Calculated properties

crystal  symmetry  system  functional  remark  result  measured
alpha-titanium  P63/mmc, No. 194  under uniaxial strain of +4.5% in the [11-20] direction  GGA-PBEsol  -  density of states within about 0.2 eV of the Fermi energy 1.181 states/eV per atom; average band velocity magnitude at EF 2.636 10⁵ m/s; total energy per atom referenced to zero strain 9.400 meV atom⁻¹; σ (uniaxial, tension positive) 3.157 GPa  -
NbS2  -  sheet, on the lattice of NbSe2  GGA-PBE  -  wavenumber of the lowest-lying optical phonon at the Brillouin zone centre (negative if imaginary) 157.0 cm⁻¹  -
Ba2FeTeO6  P4/mmm, No. 123  P4/mmm ordering, 33% unlike pairs  MACE-MPA-0 (machine-learned potential)  -  E − E(Fm-3m ordering) 78.38 meV atom⁻¹  -
HfZr4CN4  R-3m, No. 166  under biaxial strain of +1% in the (11-20) plane  MACE-MPA-0 (machine-learned potential)  -  volume 12.4 Å³/atom  -
ordered TaSi0.75Ge0.25  Cmmm, No. 65  -  GGA-PBE  -  volume 16.2 Å³/atom  -
NiCo5Pd2  P3m1, No. 156  +3% biaxial (0001) strain at constant perpendicular cell length  GGA-PBE  -  density of states within about 0.2 eV of the Fermi energy 1.002 states/eV per atom; electron spin polarization in an energy window around EF -63.63 %; highest spin moment of any atom 1.803 Bohr magnetons  -
α-CsCl  Pm-3m  at 0.5 GPa  GGA-PBEsol  -  εs 7.8  CsCl (Pm-3m) at ambient pressure: static permittivity 7.2 (table mostly at 300 K)
Co3Ni5Si3Ge  Pm, No. 6  -  GFN1-xTB (tight binding)  -  wavenumber of the lowest-lying optical phonon at the Brillouin zone centre (negative if imaginary) 59.58 cm⁻¹  -
KAlNb2O6  P4/mmm, No. 123  fixed KScNb2O6 cell  vdW-DF2  -  density of states within about 0.2 eV of the Fermi energy 0.216 states/eV per atom  -
Fe3PtPd4Ni4  Pmm2, No. 25  [100]–[010] shear strain: +2.25%  GGA-PBE  -  avg. NN distance rNN 2.573 Å; shortest Pd–neighbor distance in the first coordination shell 2.630 Å; d_max from Pd to its first coordination shell 2.787 Å  -
ordered Mg0.25Cd0.75S0.375Se0.625  Cm, No. 8  -  GGA-PBE  -  average electron effective mass 0.11 m₀  -
FeSi-type manganese silicide  -  under biaxial strain of -1% in the (001) plane  GGA-PBE  -  density of states within about 0.2 eV of the Fermi energy 0.614 states/eV per atom; electron spin polarization in an energy window around EF -50.89 %; highest spin moment of any atom 1.004 Bohr magnetons; total energy per atom referenced to zero strain 3.526 meV atom⁻¹; mean in-plane normal stress in the tension-positive convention -4.580 GPa  unstrained MnSi (cubic B20, P213): ordered moment 0.4 μB (for Mn, 0 K)
GaAlO3  R32, No. 155  R32 ordering, 12% unlike pairs  DFT-LDA  doubtful: it includes the strain energy of another functional's geometry  formation energy per atom -2.85 eV per atom  -
VTiNbO6  Cm, No. 8  under biaxial strain of -1.5% in the (001) plane  GGA-PBE  -  total magnetic moment per atom 0.22 μB/atom  -
ordered HgSe0.25Te0.5S0.25  P1, No. 1  -  r²SCAN  doubtful: it includes the strain energy of another functional's geometry  energy per atom referenced to the Pm-ordered phase with 46% unlike pairs 4.390 meV atom⁻¹  -
GaAlNAs  Pmm2  -  PET-OMAD-S (machine-learned potential)  -  formation energy per atom -0.39 eV per atom  -
ordered Al2.5In0.5N2As  Cm, No. 8  -  PET-OMat-S (machine-learned potential)  -  G_Hill 44.28 GPa; Hill Young's modulus EH 117.4 GPa; νH 0.326; empirically estimated Vickers hardness 6.686 GPa; longitudinal wave speed cL in a polycrystal 6.379 km/s; shear sound speed (polycrystalline) 3.243 km/s  -
TaMoS4  -  2D form, εyy = +1%, other strain components zero, y in-plane and ⊥ shortest lattice vector  GGA-PBEsol  -  avg. NN distance rNN 2.417 Å; distance between the outermost atomic planes 3.103 Å; shortest S–neighbor distance in the first coordination shell 2.410 Å; d_max from S to its first coordination shell 2.458 Å  -
Mg2PBr  R3m  -  SevenNet-l3i5+D3(BJ) (machine-learned potential)  -  formation energy per atom -0.83 eV per atom  -
TiBiSc2O6  R3, No. 146  fixed TiBiFe2O6 cell  GGA-PBE  -  avg. NN distance rNN 2.014 Å; mean distance d_avg of the 6 nearest atoms from the Sc site 2.095 Å  -
Ga5AlP6  P3m1, No. 156  under biaxial strain of -1% in the (0001) plane  GGA-PBE  -  total energy per atom referenced to zero strain 2.487 meV atom⁻¹; mean in-plane normal stress in the tension-positive convention -1.943 GPa  -
tistarite (titanium sesquioxide)  -  under uniaxial strain of +1% in the [0001] direction  GGA-PBE  -  volume 10.6 Å³/atom  unstrained Ti2O3 (R-3c): volume 10.44 Å³/atom (diffraction)
marcasite-type RuSb2  Pnnm  -  GGA-PBE  -  wavenumber of the lowest-lying optical phonon at the Brillouin zone centre (negative if imaginary) 86.43 cm⁻¹  -
ordered Sc0.2Ga0.4Al0.4N  R3m, No. 160  under 2.5 GPa  GGA-PBEsol  -  average electron effective mass 0.24 m₀  -